Calculated properties

| Crystal | Space group | Case | Theory | Remark | Total magnetic moment per atom [μB per atom] | experiment |
|---|---|---|---|---|---|---|
| tetragonal Ni₅Hg₂GaC₂ | P4/mbm | - | PBE | - | 0.0 | - |
| monoclinic Mn₂AlSb | P2₁ | +2% strain applied along the [001] axis | PBE | - | 1.1 | - |
| tetragonal PbVGe₂ | P4̄m2 | constrained to the PbSiGe₂ lattice | r²SCAN | - | 0.2 | - |
| orthorhombic Ru₃Co₄Ni | Amm2 | - | revPBE | - | 0.7 | - |
| tetragonal MgFe₂F₈ | I422 | - | r²SCAN | - | 0.0 | - |
| AgCr2Ga3O8 | Pmna | - | PBE+U | - | 0.4 | - |
| pyrochlore Y₂Mn₂O₇ | - | FM | r²SCAN | - | 0.5 | Y2Mn2O7 (Fd-3m): saturation moment per atom 0.4818 μB (powder, 5 K, magnetization versus field) |
| rhombohedral Li₂CoMn₃O₈ | R3m | biaxially strained by +1% in the (0001) plane | PBE+U | - | 0.4 | - |
| cubic V₆Fe₄Al₂B | Fd3̄m | - | PBE | - | 0.0 | - |
| tetragonal Mn₂NiGaN | P4/mmm | - | BLYP | - | 0.8 | - |
| tetragonal Co₃Pt₂Ni₃ | P4̄m2 | - | PW91 | - | 1.0 | - |
| ZrWMnOs | I-4m2 | - | PBE | - | 0.0 | - |
| rhombohedral Fe₃GaO₆ | R3 | biaxially strained by -1% in the (0001) plane | PBEsol | - | 0.5 | - |
| μ-phase Ta₇Fe₆ | - | - | r²SCAN | - | 0.7 | - |
| Mn2Os5B4 | Pbam | - | PBE | - | 0.7 | - |
| Heusler TiCo2Mn | Fm-3m | - | r²SCAN | doubtful | 1.3 | - |
| triclinic ZrTi₂NbO₈ | P1̄ | - | LDA (VWN) | - | 0.0 | - |
| orthorhombic IrCo₂Al | Immm | -1.5% strain applied along the [100] axis | LDA | - | 0.8 | - |
| Heusler MnNi₂Sn | - | -1% strain applied along the [110] axis | PBEsol | - | 1.0 | unstrained MnNi2Sn (Fm-3m): saturation moment per atom 1.02 μB |
| rhombohedral LiVSe₂ | R3̄m | under 4 GPa pressure | PBE | - | 0.5 | - |
| VRh2As12 | C2/c | - | PBE | - | 0.0 | - |
| tetragonal Fe₂Pt₃Co₃ | P4mm | - | PBEsol | - | 1.4 | - |
| Li2VSe2 | P-4m2 | - | LDA | - | 0.6 | - |
| Cs2AgCrCl6 | P-3m1 | +2% uniaxial strain along [11-20] | PBE | - | 0.3 | - |
| tetragonal ordered Ni₃Ga₀.₅Al₀.₅ | P4/mmm | - | r²SCAN | - | 0.2 | - |
| cubic InFeO₃ | Pm3̄m | - | PBEsol | - | 0.6 | - |
| NbCrN2 | P4/mmm | - | revTPSS | - | 0.6 | - |
| Ni2SeTe | P-3m1 | on the lattice of Cr2SeTe | PW91 | - | 0.1 | - |
| K3MgNi2F9 | P4/mmm | - | r²SCAN | - | 0.0 | - |
| VPt₂Te₆ | - | 2D form | PBEsol | - | 0.2 | - |
| monoclinic Pb₂HfRuO₆ | C2/m | - | PBEsol | - | 0.2 | - |
| ScNiSn | Pnma | - | PBE | - | 0.0 | - |